Formula, Symmetry, Case, measured, Method, Remark, Result
Zn2TiGeO6, R3, -, -, BEEF-vdW, -, harmonic average of the effective mass of holes over crystal directions 2.627 m₀; G_Hill 83.46 GPa; Young's modulus E in the Hill approximation 215.3 GPa; ω_max(Γ) of the simulation cell 713.2 1/cm; mixing enthalpy with respect to R3c ZnTiO3 and R3c ZnGeO3 -3.465 meV/atom; polycrystalline Poisson's ratio ν (Hill average) 0.290
zinc oxide (ZnO), -, -, "volume = 11.90 Å³/atom (293 K, diffraction)", PET-OMat-S (machine-learned potential), -, cell volume per atom 12.4 Å^3/atom
scandium nickel germanide (ScNiGe), P-62m, -, -, DFT-LDA, -, "near-Fermi-level density of states (DOS, window half-width ≈ 0.2 eV) 0.603 states/eV per atom"
MgBe2Se2S, Cc, -, -, r²SCAN, -, harmonic average of the effective mass of holes over crystal directions 0.504 m₀; ω_max(Γ) of the simulation cell 541.0 1/cm; mixing enthalpy with respect to Cc MgBe2Se3 and Cc MgBe2S3 -7.333 meV/atom
VNi5 intermetallic, Cmmm, -, -, GGA-PBEsol, -, K0 238 GPa
TiAgIn, F-43m, -, -, HISS, -, cell volume per atom 20.6 Å^3/atom
delafossite ScCuO2, R-3m, uniaxial [0001] strain of -1.2%, unstrained ScCuO2 (R-3m): volume = 12.75 Å³/atom (diffraction), rigid-ion Morse (force field), -, cell volume per atom 12.7 Å^3/atom
CaMg2Ag2 intermetallic, I4/mmm, "under biaxial strain of +2% in the (100) plane, other dimensions fixed", -, r²SCAN, -, average nearest-neighbor distance 2.908 Å; shortest Ag–neighbor distance in the first coordination shell 2.750 Å; first-shell Ag bond distance (max.) 2.843 Å
HfZrZnGa intermetallic, I-4m2, -, -, MS-B86bl, -, enthalpy of formation -0.40 eV per atom
BeZn3Te4, P-43m, "+3% biaxial strain in the (001) plane, other dimensions held", -, BLYP+D3(BJ)-ATM, -, static dielectric constant 11.5
Mg2Ag2Ga2SeS5, P1, -, -, r²SCAN, -, harmonic average of the effective mass of holes over crystal directions 1.127 m₀; ω_max(Γ) of the simulation cell 392.7 1/cm; mixing enthalpy with respect to Cm MgAgGaSe3 and Cm MgAgGaS3 -4.605 meV/atom
Nb3Cu2AuZn6 intermetallic, Cmmm, -, -, r2SCAN+SOC, -, cell volume per atom 14.7 Å^3/atom
MgGa2SiN4, I-42m, -, -, r²SCAN, -, lattice parameter a 4.538 Å; unit-cell edge length c 8.505 Å; volumetric mass density 4.700 g/cm³; average nearest-neighbor distance 1.841 Å; shortest Si–neighbor distance in the first coordination shell 1.752 Å; first-shell Si bond distance (max.) 1.752 Å
barium lanthanum iodide (BaLaI5), C2/c, -, -, evGW+BSE, doubtful, binding energy of the lowest zero-momentum exciton 0.681 eV; refractive index n at 589 nm with electron-hole interaction 2.143
magnesium mercury zinc telluride (MgHgZnTe3), P2, -, -, r2SCANh, -, calculated electronic band gap 0.95 eV
Ti5Ta intermetallic, P-62m, -, -, HSE, without LO-TO splitting, highest phonon wavenumber at q = 0 (without LO–TO splitting) 296 1/cm
Rb3WO3F3, R3, -, -, optB88-vdW, -, G_Hill 10.57 GPa; Young's modulus E in the Hill approximation 29.03 GPa; C11 56.96 GPa; C12 39.63 GPa; C13 28.99 GPa
Rb2CaMgSb2, P-4m2, -, -, GGA-PBEsol, doubtful, "orientationally averaged electronic relative permittivity εr,∞ 7.077; mean κ_lat (T = 300 K) 1.515 W m⁻¹ K⁻¹; lattice thermal conductivity perpendicular to the c axis at room temperature 1.786 W m⁻¹ K⁻¹; κph ∥ c at room temperature 0.971 W m⁻¹ K⁻¹; average κL at room temperature (isotopically pure) 1.532 W m⁻¹ K⁻¹; polarization-averaged long-wavelength refractive index 2.660"
YPd7 intermetallic, Fm-3m, -, -, HSE12, without LO-TO splitting, highest phonon wavenumber at q = 0 (without LO–TO splitting) 200 1/cm
La4Zn4As3P, Imm2, -, -, DFT-LDA, -, "near-Fermi-level density of states (DOS, window half-width ≈ 0.4 eV) 0.410 states/eV per atom"
rubidium potassium cadmium antimonide (RbKCd2Sb2), P-3m1, -, -, PET-OMAD-S (machine-learned potential), -, cell volume per atom 35.1 Å^3/atom
hafnium titanium carbide (HfTi2C3), P3m1, -, -, GLLB-SC, -, calculated electronic band gap 1.17 eV
Cd2Zn4SeS5, P1, +3% uniaxial strain along [001], -, r²SCAN, -, cell volume per atom 22.1 Å^3/atom
LaNi3Cu2 intermetallic, Cmmm, -, -, GGA-PBEsol, without LO-TO splitting, highest phonon wavenumber at q = 0 (without LO–TO splitting) 291 1/cm